With an estimate of Ce³⁺'s light (r²SCAN+U ΔSCF and a learned potential's force constants, scaled to measurement), we obtain for CaAl2O4 [P21/c, #14] an estimated photon energy of 5d → 4f emission from trivalent cerium of 3.22 eV. With r2SCAN meta-GGA, we obtain for CuZr8N8S5 [R3m] a ρ_calc of 5.47 g cm⁻³, an E_compound − E_competing phases of 35 meV per atom, a cohesive energy of the solid of 6.45 eV per atom and a density of states at the Fermi energy of 0.04 per eV per atom. Calculations on Ba15CuW7ReO40 [Cm, #8] with HSE06 hybrid DFT yield a net magnetic moment μ of 0.00 μB per atom. Calculations on clausthalite (PbSe) with RPA on RPBE's orbitals, for r²SCAN+rVV10's lowest face yield a γ_RPA of 0.40 J m⁻². With r²SCAN+rVV10, we obtain for Ta8W [I4/mmm, #139] a ρ_calc of 17.09 g cm⁻³, an E_compound − E_competing phases of 9 meV per atom, a cohesive energy of the solid of 8.37 eV per atom and a density of states at the Fermi energy of 1.08 per eV per atom. Calculations on Zr2TeI2 [P63/mmc] with optB86b-vdW yield a volume of 27.9 A^3/atom. Calculations on Ba2BiNbO6(11-20) [R-3, #148] with r2SCAN meta-GGA yield a VBM depth below vacuum of 5.65 eV. With r2SCAN meta-GGA, we obtain for Ga2SiO5(0 0 1) [C2/c, #15] an E_surf of 1.09 J m⁻². Calculations on Li2CaNi3O8 [P4332] with r2SCAN meta-GGA yield a net magnetic moment μ of 0.00 μB per atom. With DFT-LDA, we obtain for ScZr5Cu2Ga2Si7S2 [Pmmn, #59] a formation energy per atom of -0.89 eV per atom. Calculations on Cu2HgSiTe3S(1 1 -2) [Cm, #8] with HSE06, as a correction to r²SCAN+rVV10 (remark: a learned potential puts a cut that couldn't be used 0.06 J/m² lower) yield a HSE06 E_vac − E_VBM at the most stable surface of 5.18 eV and an electron affinity χ calculated with HSE06 of 4.28 eV. With r2SCAN meta-GGA, we obtain for Na13Nb4O17 [P-1] a ρ_calc of 3.81 g cm⁻³ and an E_compound − E_competing phases of 22 meV per atom.